DFT results

With r2SCAN, we obtain for orthorhombic thulium orthoferrite (remark: in its own antiferromagnetic order; 4f moments left out) a magnetization M of 0.0 μB/atom. Experimentally, NdFeO3 (Pnma) has a volume of 11.82 Å³/atom (293 K, diffraction). With r2SCAN+D3, we obtain for orthorhombic neodymium orthoferrite a volume per atom of 12 Å³/atom. Calculations on CsSmGeSe4 (P212121) with B3LYP yield a formation energy from the elements of -1.3 eV atom⁻¹. Calculations on C15 ZrFe2 (Fd-3m) with PBEsol yield a C33 of 252 GPa, a C44 of 86.9 GPa and a C66 of 86.9 GPa. Calculations on CsSbSe2 (P21/c) with vdW-DF2 yield a formation energy from the elements of -0.8 eV atom⁻¹. With optB88-vdW, we obtain for titanium oxybromide (Pmmn) a magnetization M of 0.0 μB/atom. In experiments on RbH2PO4 (I-42d), the formation enthalpy is -1569.7 kJ/mol, or -2.0336 eV/atom (298 K). With r2SCAN+D4, we obtain for RDP (rubidium dihydrogen phosphate) (I-42d) a formation energy from the elements of -2.0 eV atom⁻¹. As measured, CsYHgSe3 (Cmcm) has a volume of 30.65 Å³/atom (153 K, diffraction). With r2SCAN, we obtain for CsYHgSe3 (Cmcm) a volume per atom of 32 Å³/atom. Calculations on potassium ytterbium tungstate (C2/c) with HSE06+D3 yield a lattice parameter along the a axis of 10.534 Å, a cell parameter along the b axis of 10.209 Å, a c lattice constant of 7.422 Å and a crystallographic angle β of 130.70 degrees. When AgNbO3 (Pbcm) is measured, the band gap is 2.8 eV (polycrystal, UV-vis absorption). Calculations on AgNbO3 (Pbcm) (on the r2SCAN structure) with mBJ yield a calculated min. direct gap of 1.87 eV. Experimentally, Sr(NO3)2 (Pa-3) has a volume of 13.23 Å³/atom (diffraction). With B3LYP, we obtain for strontium nitrate (Pa-3) a volume per atom of 14 Å³/atom. Experimentally, NaAsS2 (P21/c) has a band gap of 2.23 eV. Calculations on NaAsS2 (P21/c) with revPBE (remark: it relaxed far from the starting structure) yield a calculated electronic band gap of 1.4 eV. Measurements on BP (F-43m) find a formation enthalpy of -29 kcal/mol, or -0.629 eV/atom (cubic, 295 K, from violet phosphorus). Calculations on cubic boron phosphide with RPBE yield a formation energy from the elements of -0.4 eV atom⁻¹. With HSE06+D3, we obtain for NaB15 (Imma) a calculated min. direct gap of 0.45 eV. Experimentally, BaWO4 (I41/a) has a formation enthalpy of -407 kcal/mol (298 K). With SCAN, we obtain for scheelite-type barium tungstate (I41/a) a formation energy from the elements of -2.9 eV atom⁻¹. When BaMgF4 (Cmc21) is measured, the refractive index is 1.4508 (single crystal, at 532 nm, least principal value, 298 K). With B3LYP, we obtain for barium magnesium fluoride (Cmc21) (remark: of the electrons alone, at long wavelengths) a RI of 1.46 and a birefringence Δn of 0.0291. Experiment gives GdB6 (Pm-3m) a volume of 9.93 Å³/atom (diffraction). Calculations on gadolinium hexaboride (Pm-3m) with optB86b-vdW yield a volume per atom of 10 Å³/atom. Calculations on red bronze KMo3O9 (C2/m) with HSE06+D3 yield a lattice parameter along the a axis of 14.323 Å, a cell parameter along the b axis of 7.612 Å, a c lattice constant of 6.335 Å and a crystallographic angle β of 92.65 degrees. Measurements on TiTe2 (P-3m1) find a = 3.764 Å (CdI2 type, X-ray diffraction). Calculations on CdI2-type titanium ditelluride with r2SCAN+D4 yield a lattice parameter along the a axis of 3.786 Å and a c lattice constant of 6.691 Å. In the lab, Be3Mn4Si3O12S (P-43n) shows a = 8.291 Å (helvine). Calculations on helvine (Be3Mn4Si3O12S) with revPBE yield a lattice parameter along the a axis of 8.375 Å. Experimentally, TeCl4 (C2/c) has a formation enthalpy of -326.35 kJ/mol (298.15 K). With PBE, we obtain for tellurium tetrachloride (C2/c) (remark: it relaxed far from the starting structure) a formation energy from the elements of -0.7 eV atom⁻¹. Experimentally, TiRu (Pm-3m) has a = 3.067 Å (B2). Calculations on B2 TiRu (Pm-3m) with vdW-DF2 yield a lattice parameter along the a axis of 3.142 Å. In experiments on CsYCdSe3 (Cmcm), the optical gap is 2.54 eV (for light along the 11.1 Å axis, at an unstated temperature, by optical absorption, on a single crystal). With HISS, we obtain for CsYCdSe3 (Cmcm) (on the r2SCAN+rVV10 structure) a calculated min. direct gap of 3.55 eV. In experiments on BeAl2O4 (Pnma), the volume is 8.16 Å³/atom (diffraction). With BLYP, we obtain for BeAl2O4 (Pnma) a volume per atom of 9 Å³/atom. Calculations on CsCuS6 (P-1) with optB86b-vdW yield a lattice parameter along the a axis of 7.062 Å, a cell parameter along the b axis of 10.668 Å, a c lattice constant of 11.161 Å, a unit cell angle ∠(b, c) of 74.58 degrees, a crystallographic angle β of 86.81 degrees and a γ of 78.46 degrees. With PBEsol, we obtain for EuCd2P2 (P-3m1) a formation energy from the elements of -0.6 eV atom⁻¹. In the lab, Li2ZnSnSe4 (Pc) shows a = 6.685, b = 7.03 Å (single crystal, 296 K, single-crystal X-ray diffraction, on the paper's own axes). Calculations on Li2ZnSnSe4 (Pc) with B3LYP yield a lattice parameter along the a axis of 6.847 Å, a cell parameter along the b axis of 7.188 Å, a c lattice constant of 10.891 Å and a crystallographic angle β of 128.90 degrees. Experimentally, SrAl2O4 (P21) has an optical gap of 6.5 eV (onset of fundamental absorption in VUV spectra). Calculations on SrAl2O4 (P21) with HSE06+D3 yield a calculated min. direct gap of 6.20 eV. With revPBE, we obtain for CeWO4Cl (Pc) a formation energy from the elements of -2.4 eV atom⁻¹. With r2SCAN0, we obtain for tin selenohypodiphosphate (P21/c) a formation energy from the elements of -0.3 eV atom⁻¹. In the lab, SbSI (Pnma) shows a volume of 29.73 Å³/atom (diffraction). With PBE0, we obtain for paraelectric antimony sulfoiodide a volume per atom of 33 Å³/atom. Experiment gives NaClO3 (P213) a formation enthalpy of -358.6 kJ/mol (298 K). With PET-MAD (a learned potential that was trained on r2SCAN), at its own relaxed structure and not DFT's, we obtain for NaClO3 (P213) a formation energy from the elements of -0.7 eV atom⁻¹.